According to r²SCAN, CrNi6Cu (space group P4/mmm) (remark: the magnetic order is undecided) has a largest atomic moment of 2.38 μB, a magnetisation of 0.00 T, a size of the spin polarisation at Fermi level of 75 % and a lead of parallel spins over the best other order of 3 meV per magnetic atom. According to r²SCAN, Ti3Fe2Si3 (space group P63/mcm) has a largest atomic moment of 2.27 μB, a magnetisation of 0.00 T, a size of the spin polarisation at Fermi level of 0.00 % and a lead of parallel spins over the best other order of -65 meV per magnetic atom. At the r²SCAN level, Mg16Hf7TaO32 (space group C2/m) (remark: the magnetic order is undecided) shows a largest atomic moment of 0.35 μB, a magnetisation of 0.02 T and a lead of parallel spins over the best other order of 0.0 meV per magnetic atom. At the r²SCAN level, Y5S2 (space group C2/c) shows a largest atomic moment of 0.29 μB, a magnetisation of 0.00 T, a size of the spin polarisation at Fermi level of 0.00 % and a lead of parallel spins over the best other order of -11 meV per magnetic atom. At the r²SCAN level, MnFeGa (space group P63/mmc) shows a largest atomic moment of 3.50 μB, a magnetisation of 1.75 T, a size of the spin polarisation at Fermi level of 71 % and a lead of parallel spins over the best other order of 30 meV per magnetic atom. At the r²SCAN level, Fe3Ir8 (space group C2/m) shows a largest atomic moment of 3.16 μB, a magnetisation of 0.00 T, a size of the spin polarisation at Fermi level of 0.00 % and a lead of parallel spins over the best other order of -68 meV per magnetic atom. At the r2SCAN+rVV10 level, NiGa11Se30 (space group P1) shows a largest atomic moment of 1.42 μB, a magnetisation of 0.00 T and a lead of parallel spins over the best other order of -5 meV per magnetic atom. At the r²SCAN level, La6Co13Bi (space group I4/mcm) shows a largest atomic moment of 1.89 μB, a magnetisation of 0.62 T, a size of the spin polarisation at Fermi level of 38 % and a lead of parallel spins over the best other order of 12 meV per magnetic atom. At the r²SCAN level, MnIn31O32 (space group I4mm) (remark: the magnetic order is undecided) shows a largest atomic moment of 3.14 μB, a magnetisation of 0.04 T and a lead of parallel spins over the best other order of 0.0 meV per magnetic atom. At the r²SCAN level, beta-V4As3 shows a largest atomic moment of 1.68 μB, a magnetisation of 0.00 T and a size of the spin polarisation at Fermi level of 0.00 %. According to r²SCAN, ErIrO4 (space group P21/c) (remark: 4f moments left out) has a largest atomic moment of 0.70 μB, a magnetisation of 0.00 T and a lead of parallel spins over the best other order of -44 meV per magnetic atom. According to r2SCAN+rVV10, Cs2PdAg2 (space group R-3m) (remark: the magnetic order is undecided) has a largest atomic moment of 0.02 μB, a magnetisation of 0.02 T and a size of the spin polarisation at Fermi level of 26 %. At the r²SCAN level, Be15MoO16 (space group I-42m) shows a largest atomic moment of 1.90 μB, a magnetisation of 0.00 T and a lead of parallel spins over the best other order of -1.7 meV per magnetic atom. According to r2SCAN+rVV10, CoNb3Se8 (space group P2/m) has a largest atomic moment of 1.75 μB, a magnetisation of 0.04 T, a size of the spin polarisation at Fermi level of 11 % and a lead of parallel spins over the best other order of 178 meV per magnetic atom. According to r²SCAN, L10 iron palladium (space group P4/mmm) has a largest atomic moment of 3.27 μB, a magnetisation of 1.49 T, a size of the spin polarisation at Fermi level of 59 % and a lead of parallel spins over the best other order of 88 meV per magnetic atom. As measured, it has an ordered moment of 3.01 μB (for Fe, extrapolated from room temperature to 0 K, by neutron diffraction). As measured, FePd (L1_0, P4/mmm) has a saturation magnetisation of 1.382 T (298 K). According to HSEsol, Cu8FeGa7O16 (space group P1) (remark: the magnetic order is undecided) has a largest atomic moment of 3.75 μB, a magnetisation of 0.16 T and a lead of parallel spins over the best other order of 0.0 meV per magnetic atom. At the B3LYP level, Ba7MnW8O32 (space group P1) (remark: the magnetic order is undecided) shows a largest atomic moment of 4.23 μB and a magnetisation of 0.07 T. At the r2SCAN+rVV10 level, Sc2S (space group P4/nmm) (remark: the magnetic order is undecided) shows a largest atomic moment of 0.17 μB, a magnetisation of 0.00 T, a size of the spin polarisation at Fermi level of 0.00 % and a lead of parallel spins over the best other order of -2 meV per magnetic atom. At the r²SCAN level, ZrNbNi6 (space group P4/mmm) shows a largest atomic moment of 0.27 μB, a magnetisation of 0.10 T, a size of the spin polarisation at Fermi level of 59 % and a lead of parallel spins over the best other order of 9 meV per magnetic atom. According to r²SCAN, NpRh3Zn2 (space group P-3m1) has a largest atomic moment of 3.04 μB, a magnetisation of 0.40 T, a size of the spin polarisation at Fermi level of 54 % and a lead of parallel spins over the best other order of 37 meV per magnetic atom. At the r2SCAN+U level, In3VO6 (space group R-3) (remark: the magnetic order is undecided) shows a largest atomic moment of 1.57 μB, a magnetisation of 0.19 T and a lead of parallel spins over the best other order of 0.0 meV per magnetic atom. At the r²SCAN level, Zr6GaC4 (space group P63/mmc) shows a largest atomic moment of 0.08 μB, a magnetisation of 0.00 T, a size of the spin polarisation at Fermi level of 0.00 % and a lead of parallel spins over the best other order of -13 meV per magnetic atom. At the r2SCAN+rVV10 level, ZrTiAs (space group Pnma) (remark: the magnetic order is undecided) shows a largest atomic moment of 0.41 μB, a magnetisation of 0.00 T, a size of the spin polarisation at Fermi level of 0.00 % and a lead of parallel spins over the best other order of -2 meV per magnetic atom. According to r²SCAN, LaMnN2 (space group I-42d) has a largest atomic moment of 2.85 μB, a magnetisation of 0.00 T, a size of the spin polarisation at Fermi level of 0.00 % and a lead of parallel spins over the best other order of -141 meV per magnetic atom.